According to RPA@PBEsol, ZrZnCoAl [F-43m, #216] (remark: doubtful: it includes the strain energy of another functional's geometry) has a formation energy from the elements of -0.37 eV/atom.
At the HSE06 hybrid DFT level, BaNbNO2 [P4mm, #99] shows a calculated band gap of 2.68 eV. In the lab, BaNbNO2 (alloy, Pm-3m) shows a band gap of 1.7 eV.
According to r2SCAN meta-GGA, YScAl2N4 [P4/mmm, #123] has a formation energy from the elements of -1.35 eV/atom.
At the evGW0@r²SCAN level, BiSb3S4TeSe [Cm, #8] shows a calculated band gap of 0.93 eV.